{"formula": "tetragonal Co2Cu2Al", "sg": "I4/mmm", "xc": "EAM (force field)", "mean atomic volume [Å³ per atom]": 12.4}
{"formula": "tetragonal ordered AlSb0.5As0.5", "sg": "P-4m2", "xc": "optB88-vdW", "mean atomic volume [Å³ per atom]": 26.8}
{"formula": "bcc Fe", "sg": "Im-3m", "measured": "volume = 11.73 Å³/atom (diffraction)", "xc": "PBEsol", "mean atomic volume [Å³ per atom]": 10.8}
{"formula": "triclinic MgLa6Pb", "sg": "P1", "xc": "PBE", "mean atomic volume [Å³ per atom]": 34.0}
{"formula": "Cu3Au-type Pt3Zn", "measured": "volume = 14.75 Å³/atom (diffraction)", "xc": "PBEsol", "mean atomic volume [Å³ per atom]": 14.5}
{"formula": "trigonal Cs2RbSn3I9", "sg": "P-3m1", "xc": "PBE", "mean atomic volume [Å³ per atom]": 49.4}
{"formula": "Sn3SiO8", "sg": "P2/m", "xc": "r2SCAN", "mean atomic volume [Å³ per atom]": 11.0}
{"formula": "tetragonal tellurium", "sg": "P4/mmm", "measured": "Te (P3221): volume = 33.77 Å³/atom (diffraction)", "xc": "PBEsol", "mean atomic volume [Å³ per atom]": 31.3}
{"formula": "hexagonal ordered Zr0.5Ti0.5N", "sg": "P-6m2", "xc": "PBEsol", "mean atomic volume [Å³ per atom]": 10.6}
{"formula": "monoclinic Pt2Ni3Cu", "sg": "P2/m", "xc": "EAM (force field)", "mean atomic volume [Å³ per atom]": 11.9}
{"formula": "tetragonal Zn6S5Se", "sg": "P-4m2", "xc": "Stillinger-Weber (force field)", "mean atomic volume [Å³ per atom]": 20.3}
{"formula": "tetragonal Au2GaSn2Sb", "sg": "P-4m2", "xc": "PBEsol", "mean atomic volume [Å³ per atom]": 23.6}
{"formula": "perovskite gadolinium scandate", "measured": "volume = 12.47 Å³/atom (diffraction)", "xc": "rigid-ion Morse (force field)", "mean atomic volume [Å³ per atom]": 12.7}
{"formula": "orthorhombic LaCo4Ni", "sg": "Cmmm", "xc": "PBEsol", "mean atomic volume [Å³ per atom]": 13.8}
{"formula": "monoclinic ordered Hg0.4Zn0.6Te0.6Se0.4", "sg": "Cm", "xc": "Stillinger-Weber (force field)", "mean atomic volume [Å³ per atom]": 28.0}
{"formula": "AgBiSCl2", "sg": "Cmcm", "measured": "volume = 24.02 Å³/atom (diffraction)", "xc": "SevenNet-l3i5+D3(BJ) (machine-learned potential)", "mean atomic volume [Å³ per atom]": 23.5}
{"formula": "CaMgGe4O10", "sg": "P1", "xc": "rigid-ion Morse (force field)", "mean atomic volume [Å³ per atom]": 11.3}
{"formula": "monoclinic HfMoAs4", "sg": "Cm", "xc": "PBEsol", "mean atomic volume [Å³ per atom]": 17.9}
{"formula": "orthorhombic ordered PdSi0.5Ge0.5", "sg": "Pmc2_1", "xc": "r2SCAN", "mean atomic volume [Å³ per atom]": 15.5}
{"formula": "orthorhombic AuInAsCl", "sg": "Pmn2_1", "xc": "PBE", "mean atomic volume [Å³ per atom]": 24.6}
{"formula": "triclinic ZrW3O8", "sg": "P1", "xc": "PBE", "mean atomic volume [Å³ per atom]": 10.8}
{"formula": "rock-salt ScN", "sg": "Fm-3m", "measured": "volume = 10.94 Å³/atom (diffraction)", "xc": "PBEsol", "mean atomic volume [Å³ per atom]": 11.2}
{"formula": "hexagonal LiCu2Cd", "sg": "P6_3/mmc", "xc": "PET-MAD-S 1.6 (machine-learned potential)", "mean atomic volume [Å³ per atom]": 14.8}
{"formula": "rhombohedral ordered Sr3Mg0.5Cd0.5IrO6", "sg": "R32", "xc": "MACE-MPA-0 (machine-learned potential)", "mean atomic volume [Å³ per atom]": 14.4}